Calculated properties

Within DFT-r2SCAN, BaMnRuP2 (space group P4/nmm) is found to have a volume of 20.6 Å³/atom.
Within DFT-r2SCAN, CsNaSe (space group P4/nmm) is found to have a volume of 33.7 Å³/atom. Measurements on CsNaSe (P4/nmm) find a volume of 33.56 Å³/atom (diffraction).
scheelite SrWO4 was studied in DFT-PBEsol, where its volume equals 14.4 Å³/atom.
Within DFT-PBEsol, Zr2CoCuSn2 (space group P-4m2) is found to have a volume of 18.9 Å³/atom.
Y2Te5 (space group P4/nmm) was studied in DFT-r2SCAN, where its volume equals 31.0 Å³/atom.
Within r2SCAN+rVV10, K2Ca2Si2O7 (space group C2/m) is found to have a volume of 14.4 Å³/atom.
CoTeO3 (space group Pnma) was studied in r2SCAN+U, where its volume equals 12.2 Å³/atom.
Ga4SnAs2Te (space group I-42m) was studied in r2SCAN+rVV10, where its volume equals 25.9 Å³/atom.
HfTeSe4 (space group Cmc21) was studied in r2SCAN+D4, where its volume equals 28.1 Å³/atom.
CSe2 (space group I-42d) (spin polarization neglected) was studied in DFT-r2SCAN, where its volume equals 19.3 Å³/atom.
Within r2SCANh, perovskite BaZrS3 (space group Pnma) is found to have a volume of 25.1 Å³/atom.
Within r2SCANh, Ge7MoTe16 (space group C2) is found to have a volume of 36.0 Å³/atom.
HfVSi (space group P4/nmm) was studied in DFT-r2SCAN, where its volume equals 15.8 Å³/atom.
CrI2Cl (space group C2/m) was studied in r2SCAN+rVV10, where its volume equals 31.2 Å³/atom.
Within DFT-r2SCAN, RbNaTe5 (space group Cm) is found to have a volume of 38.5 Å³/atom.
Within DFT-r2SCAN, BaAl2Ti2O8 (space group P-3) is found to have a volume of 16.4 Å³/atom.
CdGeO3 (space group C2/c) was studied in DFT-HSE06, where its volume equals 13.2 Å³/atom. In experiments on it, the volume is 12.98 Å³/atom (diffraction).
Within DFT-r2SCAN, LaNb2O6 (space group P-1) is found to have a volume of 14.3 Å³/atom.
Within r2SCAN+rVV10, Co3Ga2Ge2 (space group R-3m) is found to have a volume of 12.6 Å³/atom.
Hf5Pb3B (space group P6_3/mcm) was studied in DFT-r2SCAN, where its volume equals 20.5 Å³/atom.
Mn11Sb8 (space group Pnma) was studied in DFT-r2SCAN, where its volume equals 19.9 Å³/atom.
Within DFT-r2SCAN, Ni2Rh (space group Immm) is found to have a volume of 11.8 Å³/atom.
Within DFT-r2SCAN, CaTlBi2 (space group P4/mmm) is found to have a volume of 30.4 Å³/atom.
Ni2HfSb (space group P63/mmc) was studied in r2SCAN+rVV10, where its volume equals 15.4 Å³/atom.